Computed values

| Compound | Symmetry | System | Theory | Remark | Result | measured |
|---|---|---|---|---|---|---|
| gadolinium bismuth oxide GdBi3O6 | P21/m, no. 11 | - | r²SCAN+rVV10 | - | maximum local magnetic moment 6.87 Bohr magnetons; saturation magnetization 0.00 T; energy gain of the FM state over the most stable alternative spin configuration -1 meV per magnetic atom | - |
| NiTeO4 | I41/a, no. 88 | - | a study of an altermagnet's splitting in HSE06 (with r²SCAN's k-mesh correction) | from a coarse k-mesh | HSE06 mean altermagnetic band splitting 0.037 eV | - |
| calcium lanthanum titanium oxide CaLa2TiO6 | P21/c, no. 14 | - | r2SCAN meta-GGA | - | clamped-ion permittivity ε∞ computed with the r2SCAN functional 4.70 | - |
| Hg3MnTe2Cl4 | C2/m, no. 12 | - | r²SCAN+rVV10 | - | calculated direct gap Eg^dir 1.85 eV | - |
| ThP2 | Pnma | - | PBEsol, fully quasi-harmonic | - | mean linear thermal expansion coefficient at 300 K (full QHA, PBEsol) 7.6 ppm/°C | - |
| LiPbOBr | Pnma, no. 62 | - | r2SCAN meta-GGA | - | clamped-ion permittivity ε∞ computed with the r2SCAN functional 3.98 | - |
| KSiB3 | Cm, no. 8 | - | HSE06 hybrid DFT | - | calculated direct gap Eg^dir 2.94 eV | - |
| RbScI3 | Pnma | - | r²SCAN+rVV10 | - | E_form -1.41 eV/atom | - |
| magnesium aluminum hydride MgAl2H8 | P-3m1, no. 164 | - | derived from G0W0 with the Bethe-Salpeter equation (from r²SCAN) | - | calculated optical bandgap mismatch relative to a target of 5.2 eV 1.58 eV | - |
| β-PbO | - | - | HSE06+D3 | - | net spin moment 0.00 Bohr magnetons per atom | - |
| barium cerium titanium oxide BaCeTi2O6 | P4/mmm, no. 123 | - | DFT (PBE) | - | maximum local magnetic moment 1.01 Bohr magnetons; saturation magnetization 0.10 T; absolute value of the spin polarization at EF 68 %; energy gain of the FM state over the most stable alternative spin configuration 0.0 meV per magnetic atom | - |
| CsC2N3 | Imm2, no. 44 | - | HSE06 hybrid DFT | - | calculated E_gap 5.49 eV | - |
| titanium tungsten carbide TiW4C5 | R3m, no. 160 | - | r2SCAN meta-GGA | - | density ρ 13.52 g/cc; E_compound − E_competing phases 27 meV atom⁻¹; cohesive energy 7.79 eV/atom; density of states at the Fermi level 0.11 per eV per atom | - |
| sodium lead arsenide NaPbAs | P63mc, no. 186 | - | r2SCAN meta-GGA | - | density ρ 5.88 g/cc; E_compound − E_competing phases -43 meV atom⁻¹; cohesive energy 2.64 eV/atom | - |
| Rb3Bi2Br9 | P1 | - | r²SCAN with spin-orbit coupling | - | r²SCAN spin-splitting energy ΔE at the VBM 19 meV; Rashba spin-orbit coupling strength at the top of the valence band in r2SCAN 0.10 eV Å; uniaxial share of the spin texture around the valence band maximum, calculated with r2SCAN 50 %; overall weight of one spin axis in the VB-edge spin texture with the r2SCAN meta-GGA 50 %; conduction-band-edge spin splitting calculated with r²SCAN 125 meV | - |
| YbCrTeO6 | P21212 | - | r²SCAN+U | - | density ρ 7.04 g/cc | - |
| ScAlSi | Cmmm | - | r2SCAN meta-GGA | - | net spin moment 0.00 Bohr magnetons per atom | - |
| alpha-MgSO4 | - | - | r2SCAN meta-GGA | - | clamped-ion permittivity ε∞ computed with the r2SCAN functional 2.51 | - |
| Cs-Pb-Sn compound Cs4Pb4Sn5 | I4mm, no. 107 | - | r2SCAN meta-GGA | - | E_form -0.31 eV/atom | - |
| tungsten nickel carbide W2NiC2 | I4/mmm, no. 139 | spin-restricted | r2SCAN meta-GGA | - | bulk modulus B0 278 GPa | - |
| tin rhenium fluoride SnReF6 | R-3, no. 148 | - | r2SCAN meta-GGA | - | calculated direct gap Eg^dir 2.47 eV | - |
| Gd-Zn compound GdZn3 | Pnma, no. 62 | - | DFT (PBE) | - | maximum local magnetic moment 7.02 Bohr magnetons; saturation magnetization 1.12 T; absolute value of the spin polarization at EF 33 %; energy gain of the FM state over the most stable alternative spin configuration 5 meV per magnetic atom | - |
| calcium beryllium nitride CaBe2N2 | Pnma, no. 62 | - | r2SCAN meta-GGA | - | volume per atom 9.0 Å^3/atom | CaBe2N2 (I4/mcm): volume = 10.64 Å³/atom (diffraction) |
| calcium magnesium fluoride CaMg2F6 | P63/mcm, no. 193 | - | r2SCAN meta-GGA | - | net spin moment 0.00 Bohr magnetons per atom | - |
| AcO(N3) | I4/mmm, no. 139 | - | r²SCANh | - | volume per atom 16.2 Å^3/atom | - |
| CrB-type LaGa | Cmcm, no. 63 | - | r2SCAN meta-GGA | - | E_form -0.69 eV/atom | - |
| K2PdBr3F3 | R3m, no. 160 | - | r²SCAN+rVV10 | - | calculated direct gap Eg^dir 1.62 eV | - |
| molybdenum gallium germanide MoGaGe | P3212, no. 153 | - | r2SCAN meta-GGA | - | density ρ 8.78 g/cc; E_compound − E_competing phases 17 meV atom⁻¹; cohesive energy 4.26 eV/atom; density of states at the Fermi level 0.62 per eV per atom | - |
| yttrium magnesium manganese oxide Y2MgMnO6 | P21/c, no. 14 | - | DFT (PBE) | - | density ρ 5.27 g/cc; E_compound − E_competing phases -11 meV atom⁻¹; cohesive energy 6.13 eV/atom | - |
| RbK3Pt2Te4 | Cm | - | r²SCAN+rVV10 | - | E_form -0.92 eV/atom | - |
| MnNi3Sb2 | R-3m | - | r²SCAN+rVV10 | - | volume per atom 16.1 Å^3/atom | - |
| ordered K0.5Na2.5Bi | R-3m, no. 166 | - | r²SCAN+rVV10 | - | volume per atom 28.4 Å^3/atom | - |